{"compound": "MoWCr4", "space_group": "Pmma", "method": "TM", "remark": "doubtful: it includes the strain energy of another functional's geometry", "E_f [eV/atom]": 0.11}
{"compound": "beta-trilithium tantalate", "space_group": "C2/c", "method": "r²SCAN", "lattice constant a [Å]": 8.481, "lattice parameter b [Å]": 8.486, "lattice parameter c [Å]": 9.278, "crystal density [g/cm^3]": 5.938, "average nearest-neighbour interatomic distance [Å]": 1.978, "angle between the a and c axes of the conventional cell [deg]": 117.1, "measured": "a = 8.508, b = 8.516, c = 9.338 Å (diffraction, on the paper's own axes)"}
{"compound": "tetragonal Fe5Co2Pd", "space_group": "I-4m2", "system": "+1.5% isotropic strain within the (001) plane", "method": "PBEsol+DMFT", "highest long-lived on-site d-electron moment in the paramagnetic (PM) phase [μB]": 2.336, "largest instantaneous d-electron local moment [μB]": 2.638}
{"compound": "rhombohedral BiSbSeTe2", "space_group": "R3m", "method": "rVV10", "E_f [eV/atom]": -0.22}